rev-vdW-DF2 run on VHf2Pt2S10 (vanadium hafnium platinum sulfide) [P-3m1, No. 164] finished: volume per atom = 20 Å³/atom
GW (G0W0@r²SCAN) run on SnIBr2 [C2/m, No. 12], (001)-plane biaxial strain: -3% finished: theoretical band gap = 4.1 eV
revM06 run on Mg2CdZnSe4 (magnesium cadmium zinc selenide) [I-42m, No. 121] finished: theoretical band gap = 4.2 eV
DFT (r2SCAN) run on ZrTa3Pt2Ge4 (zirconium tantalum platinum germanide) [Cm, No. 8], uniaxial ε_[001] = +1%, ε⊥ = 0 finished: average distance from each atom to its closest neighbor = 2.559 Å, minimum distance from Ge to its nearest neighbors = 2.397 Å, longest Ge–X distance (X = first-shell neighbor) = 2.961 Å
evGW0@r²SCAN run on BiAs3Se6 [P2_1/m, No. 11], (001)-plane biaxial strain: -1.5% finished: theoretical direct gap Eg,dir = 1.258 eV
mBJ run on La2Y3LuO9 (lanthanum yttrium lutetium oxide) [P3m1, No. 156], -2.4% [0001] uniaxial strain finished: theoretical band gap = 5.1 eV
LAK run on Sc2TiInO6 (scandium titanium indium oxide) [R3, No. 146], pressure: 6 GPa finished: theoretical band gap = 0.0 eV
r²SCAN+D3(BJ)-ATM run on C3H5N9 [P-1] finished: harmonic mean of the directional hole effective masses = 5.486 mₑ
SOGGA run on mitrofanovite Pt3Te4 [R-3m, No. 166], pressure: 0.5 GPa finished: theoretical band gap = 0.0 eV; vs observed: Pt3Te4 (trigonal layered mitrofanovite, R-3m) at ambient pressure: band gap = 0 eV (metallic, no gap)
DFT (r2SCAN) run on C18H8N4O2 [C2/m, No. 12], pressure: 1 GPa (remark: doubtful) finished: electron band mass = 1.35 mₑ
hybrid DFT (HSE06) run on Ru2FeAl intermetallic [Fm-3m, No. 225], (110)-plane biaxial strain: -0.8% (remark: not the ground state) finished: average DOS within approximately ±0.2 eV of the Fermi level = 0.535 states/eV per atom, spin polarisation near the Fermi level = 69.47 %, maximum local spin moment = 3.376 Bohr magnetons
DFT (r2SCAN) run on Zr3NbAl2C2 (zirconium niobium aluminum carbide) [P-3m1, No. 164], P-3m1-type order, 0% pairs of dissimilar atoms finished: volume per atom = 17 Å³/atom